First-principles data

Ga2BNP2 [Cm]; MS0; calculated E$_g$^dir: 1.126 eV
bismuth orthotantalate (BiTaO$_4$) [Pnna]; HSE06 hybrid DFT; calculated E$_g$^dir: 4.463 eV; 50th-percentile optical transition energy: 7.500 eV [lab value: BiTaO4 (P-1): band gap 3.06 eV (powder, UV-vis diffuse reflectance)]